| Crystal | Space group | System | measured | Functional | Result |
|---|---|---|---|---|---|
| TaAlO₄ | C2/m | -2.25% [010] uniaxial strain | TaAlO4 (C2/m): a = 12.135, b = 3.776, c = 6.449 Å (database entry for the structure in Z. Anorg. Allg. Chem. 596, on the paper's own axes); unstrained TaAlO4 (alumotantite, Pbcn): density 7.47 g/cm³ | r2SCAN meta-GGA | cell parameter a 12.25 Å; b 3.696 Å; unit-cell parameter c 6.494 Å; D_calc 6.458 g/cm^3; average nearest-neighbor distance 1.855 Å; shortest Ta–neighbor distance in the first coordination shell 1.811 Å |
| NbLiO₃ | P2₁/c | +3% [010] uniaxial strain | unstrained NbLiO3 (ilmenite, R3c): density 4.628 g/cm³ (single crystal) | DFT (PBEsol) | cell parameter a 6.091 Å; b 8.437 Å; unit-cell parameter c 9.358 Å; D_calc 4.084 g/cm^3; average nearest-neighbor distance 1.907 Å; shortest Li–neighbor distance in the first coordination shell 1.906 Å |
| Hf2CSi | R-3m | at 2 GPa | - | DFT (PBE) | cell parameter a 3.293 Å; unit-cell parameter c 19.85 Å; D_calc 10.61 g/cm^3; average nearest-neighbor distance 2.411 Å |
| Li2PNbS6 | R3 | - | - | PBE+D3(BJ) | cell parameter a 6.140 Å; unit-cell parameter c 17.88 Å; D_calc 2.816 g/cm^3; average nearest-neighbor distance 2.173 Å; shortest Li–neighbor distance in the first coordination shell 2.394 Å; maximum first-shell bond length around lithium 2.427 Å |
| TaSi₂CGe₂ | P3m1 | - | - | DFT (PBE) | cell parameter a 3.538 Å; unit-cell parameter c 19.93 Å; D_calc 6.065 g/cm^3; average nearest-neighbor distance 2.176 Å; shortest C–neighbor distance in the first coordination shell 1.926 Å; maximum first-shell bond length around carbon 2.112 Å |
| MoWSe₄ | - | two-dimensional structure | - | DFT (PBE) | cell parameter a 3.321 Å; b 5.753 Å; average nearest-neighbor distance 2.543 Å; thickness d from the bottommost to the topmost atom 3.347 Å |
| RuNiGeSi | Pm | -2% biaxial strain in the (001) plane | - | DFT (PBE) | cell parameter a 5.564 Å; b 3.047 Å; unit-cell parameter c 6.309 Å; D_calc 8.089 g/cm^3; average nearest-neighbor distance 2.364 Å; shortest Si–neighbor distance in the first coordination shell 2.325 Å |
| AgPd₂ | Cmcm | under an applied pressure of 8 GPa | - | DFT (PBEsol) | cell parameter a 3.913 Å; unit-cell parameter c 3.824 Å; D_calc 12.20 g/cm^3; average nearest-neighbor distance 2.719 Å; Ag-site bond length averaged over the 12 nearest neighbours 2.742 Å |
| Hf₃ZrSi₄ | Pm | under an applied pressure of 2 GPa | - | DFT-LDA | cell parameter a 5.171 Å; b 3.720 Å; unit-cell parameter c 6.785 Å; D_calc 9.403 g/cm^3; average nearest-neighbor distance 2.547 Å; Hf-site bond length averaged over the 7 nearest neighbours 2.712 Å |
| WPCl | P6̄m2 | - | - | rev-vdW-DF2 | cell parameter a 3.030 Å; unit-cell parameter c 13.19 Å; D_calc 7.926 g/cm^3; average nearest-neighbor distance 2.514 Å |
| beta-tridymite SiO₂ | P6₃/mmc | under an applied pressure of 4 GPa | SiO2 (high tridymite, P63/mmc) at ambient pressure: density 2.2 g/cm³ (given as specific gravity); SiO2 (high-tridymite, P63/mmc) at ambient pressure: a = 5.04 Å | r2SCAN meta-GGA | cell parameter a 5.194 Å; unit-cell parameter c 8.472 Å; D_calc 2.016 g/cm^3; average nearest-neighbor distance 1.590 Å; shortest O–neighbor distance in the first coordination shell 1.590 Å; maximum first-shell bond length around oxygen 1.590 Å |
| TiBi2S6 | Fdd2 | -0.75% biaxial strain in the (001) plane | - | DFT (PBE) | cell parameter a 7.316 Å; b 16.86 Å; unit-cell parameter c 20.64 Å; D_calc 3.435 g/cm^3; average nearest-neighbor distance 2.248 Å; shortest Bi–neighbor distance in the first coordination shell 2.507 Å |
| AlGa₂As₂Sb | Imm2 | +0.75% [100] uniaxial strain | - | r2SCAN meta-GGA | cell parameter a 4.158 Å; b 4.131 Å; unit-cell parameter c 17.43 Å; D_calc 4.861 g/cm^3; average nearest-neighbor distance 2.508 Å; shortest Sb–neighbor distance in the first coordination shell 2.613 Å |
| CdVO2S | P4/mmm | - | - | DFT (PBE) | cell parameter a 3.729 Å; unit-cell parameter c 5.152 Å; D_calc 5.270 g/cm^3; average nearest-neighbor distance 2.161 Å |
| AlInN₂ | P3m1 | +1% (112̄0) biaxial strain | - | DFT (PBEsol) | cell parameter a 3.326 Å; unit-cell parameter c 5.503 Å; D_calc 5.396 g/cm^3; average nearest-neighbor distance 1.961 Å; shortest N–neighbor distance in the first coordination shell 1.877 Å; maximum first-shell bond length around nitrogen 2.192 Å |
| Co2HfSi2 | I4/mmm | +2.4% uniaxial strain along [001] | - | DFT (PBEsol) | cell parameter a 3.665 Å; unit-cell parameter c 9.750 Å; D_calc 8.940 g/cm^3; average nearest-neighbor distance 2.349 Å; shortest Si–neighbor distance in the first coordination shell 2.224 Å; maximum first-shell bond length around silicon 2.354 Å |
| MoW₂Si₆ | C222 | +0.8% (100) biaxial strain | - | DFT (PBE) | cell parameter a 4.598 Å; b 8.068 Å; unit-cell parameter c 6.690 Å; D_calc 8.459 g/cm^3; average nearest-neighbor distance 2.589 Å; shortest Mo–neighbor distance in the first coordination shell 2.597 Å |
| SnTi₂PbO₆ | P4/mmm | - | - | DFT (PBEsol) | cell parameter a 3.910 Å; unit-cell parameter c 7.818 Å; D_calc 7.193 g/cm^3; average nearest-neighbor distance 2.113 Å |
| Zr₂HfS₅Se | P3m1 | - | - | PBE+D3(BJ) | cell parameter a 3.638 Å; unit-cell parameter c 17.34 Å; D_calc 5.014 g/cm^3; average nearest-neighbor distance 2.563 Å |
| Fe₁₀ScSi₂ | Immm | - | - | DFT (PBE) | cell parameter a 4.717 Å; b 8.182 Å; unit-cell parameter c 8.260 Å |
| TiO₂ | P3₁21 | - | TiO2 (rutile, P42/mnm): density 4.2 g/cm³ (293 K) | DFT (PBEsol) | cell parameter a 5.702 Å; unit-cell parameter c 6.262 Å; D_calc 2.256 g/cm^3; average nearest-neighbor distance 1.805 Å |
| Ni₇PdSi₈ | Pm | +0.5% (010) biaxial strain | - | DFT (PBE) | cell parameter a 5.726 Å; b 3.327 Å; unit-cell parameter c 10.59 Å; D_calc 6.107 g/cm^3; average nearest-neighbor distance 2.307 Å; shortest Si–neighbor distance in the first coordination shell 2.258 Å |
| W3Ta3PtAg | Pmmm | -2.25% biaxial strain in the (001) plane | - | r2SCAN meta-GGA | cell parameter a 3.356 Å; b 4.318 Å; unit-cell parameter c 8.965 Å; D_calc 17.86 g/cm^3; average nearest-neighbor distance 2.734 Å; shortest Pt–neighbor distance in the first coordination shell 2.734 Å |
| MoWS₂Te₂ | P6̄m2 | under an applied pressure of 2 GPa | - | PBE+D3(BJ) | cell parameter a 3.280 Å; unit-cell parameter c 12.69 Å; D_calc 8.414 g/cm^3; average nearest-neighbor distance 2.555 Å; shortest Mo–neighbor distance in the first coordination shell 2.677 Å; maximum first-shell bond length around molybdenum 2.677 Å |
| MgLi₆Cl₈ Suzuki phase | - | - | - | DFT (PBEsol) | cell parameter a 10.17 Å; D_calc 2.207 g/cm^3; average nearest-neighbor distance 2.512 Å |
| WNbS₄ | - | two-dimensional structure | - | DFT (PBEsol) | cell parameter a 3.231 Å; b 5.609 Å; average nearest-neighbor distance 2.411 Å; thickness d from the bottommost to the topmost atom 3.132 Å |
| NbTiSr₂O₆ | I4/m | +3% (001) biaxial strain | - | DFT (PBEsol) | cell parameter a 5.747 Å; unit-cell parameter c 7.812 Å; D_calc 5.304 g/cm^3; average nearest-neighbor distance 2.149 Å; shortest Ti–neighbor distance in the first coordination shell 1.935 Å; maximum first-shell bond length around titanium 2.029 Å |
| Sn₂Co₃Mn₃ | Amm2 | -1% (001) biaxial strain | - | DFT (PBE) | cell parameter a 4.282 Å; b 5.479 Å; unit-cell parameter c 9.330 Å; D_calc 8.785 g/cm^3; average nearest-neighbor distance 2.531 Å; shortest Co–neighbor distance in the first coordination shell 2.454 Å |
| HfZrTi2W8 | P3m1 | +2.4% biaxial strain in the (0001) plane | - | DFT (PBE) | cell parameter a 5.512 Å; unit-cell parameter c 8.435 Å; D_calc 13.74 g/cm^3; average nearest-neighbor distance 2.775 Å; shortest Hf–neighbor distance in the first coordination shell 3.100 Å; maximum first-shell bond length around hafnium 3.356 Å |
| Co₂NiSi₆ | P3̄m1 | under an applied pressure of 5 GPa | - | DFT (PBE) | cell parameter a 3.781 Å; unit-cell parameter c 9.207 Å; D_calc 5.028 g/cm^3; average nearest-neighbor distance 2.289 Å; Ni-site bond length averaged over the 8 nearest neighbours 2.331 Å |
| Er | Fm-3m | - | Er (hexagonal, P63/mmc): density 9.04 g/cm³ (293 K) | DFT (PBEsol) | cell parameter a 4.949 Å; D_calc 9.163 g/cm^3; average nearest-neighbor distance 3.500 Å; shortest Er–neighbor distance in the first coordination shell 3.500 Å; maximum first-shell bond length around erbium 3.500 Å |
| ThCr2Si2-type Fe₂BaAs₂ | - | -1.2% (001) biaxial strain | unstrained Fe2BaAs2 (tetragonal ThCr2Si2-type, I4/mmm): a = 3.962, c = 13.017 Å (powder, 297 K, X-ray diffraction) | DFT (PBEsol) | cell parameter a 3.871 Å; unit-cell parameter c 12.62 Å; D_calc 7.004 g/cm^3; average nearest-neighbor distance 2.505 Å; shortest As–neighbor distance in the first coordination shell 2.296 Å; maximum first-shell bond length around arsenic 2.296 Å |